compound	symmetry	case	functional	volume [Å³ per atom]	observed
InSn	No. 123	-	MACE-MPA-0 (machine-learned potential)	27.4	-
CGe2Si	No. 156	at 1 GPa	GFN1-xTB (tight binding)	17.7	-
AsCuIPt	No. 156	-	SevenNet-0 (machine-learned potential)	20.9	-
SrAgAs	P63/mmc	+2.4% uniaxial strain along [1-100]	MACE-MPA-0 (machine-learned potential)	25.7	unstrained SrAgAs (P63/mmc): volume 24.55 Å³/atom (diffraction)
FeLa2O6Sc	No. 123	-	LDA	11.6	-
Pd4Au3Ag	C2/m	-1.5% biaxial strain in the (100) plane	EAM (force field)	15.7	-
BaO6Sb2	No. 162	-3.6% biaxial strain in the (11-20) plane	GGA-PBEsol	15.1	unstrained BaO6Sb2 (P-31m): volume 15.59 Å³/atom (294 K, diffraction)
I2Lu	No. 225	-	r²SCAN	34.3	-